Calculated properties

GGA-PBEsol run on m-zirconia, neutral vacant O site (3-fold site), periodic cell with 24 atoms finished: calculated largest E_g near the Fermi energy = 2.914 eV, calculated energy separation between the highest filled and lowest empty states = 0.526 eV; vs measured: undoped ZrO2 (P21/c): band gap = 5.5 eV
GGA-PBE run on In3Al3PAs5 (P3m1), neutral In vacancy (site 1 of 3), 36-atom cell finished: mean radial displacement of the defect's first coordination shell (positive outward) = -0.130 Å, maximum host-atom displacement = 0.183 Å
PW91 run on Cu (Fm-3m) finished: DOS near E_F (about ±0.2 eV) = 0.303 states/eV per atom, mean carrier speed at the Fermi energy = 10.98 10⁵ m/s
GGA-PBEsol run on RuCuAl4 intermetallic (R-3m), Sn-on-Al substitution (10-fold site), 1-in-16 replacement finished: length of lattice vector a = 4.065 Å, c-axis lattice parameter = 20.65 Å, mean dopant-site bond length (CN = 10) = 2.805 Å, change in average atomic volume = 1.079 %
MACE-MPA-0 (machine-learned potential) run on ordered W0.5Mo0.5SeTe (P3m1), neutral antisite Se on the W sublattice (next to 6 Se), vs. pure elements, 48 atoms/cell (remark: doubtful: it includes the strain energy of another functional's geometry) finished: E_f = 3.39 eV
HSE run on Sn2PbO4 (tin lead oxide) (P42/mbc) (remark: doubtful: it includes the strain energy of another functional's geometry) finished: formation energy referenced to the P42/mbc phases of Pb3O4 and Sn3O4 = 252.8 meV/atom
DFT-LDA run on Ta2VC3 (tantalum vanadium carbide) (I4/mmm), Sc-on-Ta substitution, x_Sc = 10% finished: DOS near E_F (about ±0.4 eV) = 0.398 states/eV per atom
PET-MAD-S 1.6 (machine-learned potential) run on ordered TiGa0.75Al0.25 (Pmmm), Pb-on-Ga substitution (site 1 of 3), 1-in-12 replacement finished: energy of substitution = 1.55 eV